DFT results

In experiments on Cu (Fm-3m), the mean surface energy is 1.65 J/m² (solid-vapor). Calculations on the hcp Cu (0001) surface (8.2 Å thick film) with CHGNet 0.3.0 (machine-learned potential) yield a surface energy σ of 0.8 J/m².
With DFT-r2SCAN, we obtain for MgS (No. 156) an a-axis lattice constant of 4.009 Å and a unit-cell edge length c of 26.08 Å.
Calculations on a 2D sheet of SbTaSe4 (No. 8) (2-layer stack) with PBE+D3(BJ) yield an energy of cleavage of 0.5 J/m².
Calculations on a N substitutional on O (N_{O}) (site 2 of 5) in B-type Sc2O3 (No. 12) (1-in-18 replacement) with DFT-r2SCAN (remark: doubtful: it includes the strain energy of another functional's geometry) yield an energy of substitution of 5.5 eV.
With DFT (LDA), we obtain for MoSi2-type Hf2Cu (No. 139) (-0.8% biaxial strain in the (001) plane) a density of states within about 0.4 eV of the Fermi energy of 0.589 states/eV per atom.
Calculations on a Sb substitutional on As (Sb_{As}) in BaCu2PAs (No. 107) (1-in-5 replacement) with DFT-PBEsol yield an energy of substitution of 0.4 eV.
Calculations on AlSiGeTaO8 (No. 119) with DFT (LDA) yield a formation energy of -2.9 eV per atom.
Calculations on the (11-20) surface of TaNbCN (R3m) (7.8 Å film) with DFT-PBE yield a work function Φ of 3.9 eV.
Calculations on a (110)-oriented slab of FeRh (approximately 10 Å thick) with DFT-PBE yield a density of states within about 0.2 eV of the Fermi energy of 0.871 states/eV per atom, a spin polarisation near the Fermi level of -58.24 % and a maximum atom-resolved spin moment of 3.223 μ_B.
Calculations on the rock-salt InP (001) surface (8.2 Å thick film) with RPBE yield a density of states within about 0.2 eV of the Fermi energy of 0.559 states/eV per atom.
Calculations on MgNi4S6 (No. 148) with MACE-MPA-0 (machine-learned potential) yield a V/N of 15 Å^3/atom.
Calculations on a (110)-oriented slab of ZnSe (approximately 10 Å thick) with revPBE yield a theoretical bandgap of 1.7 eV.
Calculations on a (110)-oriented slab of SrS (approximately 8 Å thick, with Ba on the outermost Sr sites) with DFT-PBEsol yield an average nearest-neighbor distance of 2.941 Å, a geometric thickness (center to center of the outermost atoms) of 6.412 Å and a separation between a replacement atom and the closest atom in the rest of the thin film of 2.985 Å.
With PBE+D4, we obtain for the LiAg (001) surface (No. 141) (6.0 Å thick film) (remark: doubtful: it includes the strain energy of another functional's geometry) a surface energy σ of 0.9 J/m².
With DFT-PBEsol, we obtain for the (11-20) surface of AlGaN2 (P3m1) (6.3 Å film) a surface energy σ of 2.1 J/m².
With r2SCAN+rVV10, we obtain for the (10-11) surface of Ni3S2 (R32) (8.1 Å film) a density of states within about 0.2 eV of the Fermi energy of 0.580 states/eV per atom.
With PET-OMAD-S (machine-learned potential), we obtain for In3Ga2AlN6 (No. 8) a V/N of 13 Å^3/atom.
With MACE-MPA-0 (machine-learned potential), we obtain for the neutral C self-interstitial (C_{i}) in Zr3CN (No. 148) (vs. pure elements, 30 atoms/cell) a defect formation energy of -1.1 eV.
With DFT-PBEsol, we obtain for the wurtzite InN (11-20) surface (No. 186) (7.2 Å thick film) (remark: doubtful: it includes the strain energy of another functional's geometry) a surface energy σ of 1.4 J/m².
Experimentally, bulk KSbS2 (C2/c) has a band gap of 1.67 eV (polycrystal, 300 K, database entry flagged as not calculated). Calculations on the (001) surface of KSbS2 (C2/c) (8.9 Å film) with HSE06@PBE yield a theoretical bandgap of 2.2 eV.
Calculations on the Na6ZnGe2 (010) surface (No. 12) (5.2 Å thick film) with vdW-DF (remark: doubtful: it includes the strain energy of another functional's geometry) yield a surface energy σ of 0.4 J/m².
With DFT-PBEsol, we obtain for an Al substitutional on Fe (Al_{Fe}) in B2 FeCo (No. 221) (1-in-16 replacement) an a-axis lattice constant of 2.801 Å, an average nearest-neighbor distance at the 8-coordinate dopant site of 2.452 Å and a relative change in volume per atom of 0.260 %.
With DFT-r2SCAN, we obtain for a vanadium substitutional on Ti (site 1 of 2) in HfZrTi2O8 (No. 8) (1-in-6 replacement) a total magnetic moment per cell of 1 μ_B.
Calculations on MgZr2O5 (No. 63) with SevenNet-0+D3(BJ) (machine-learned potential) yield an incompressibility of 141 GPa.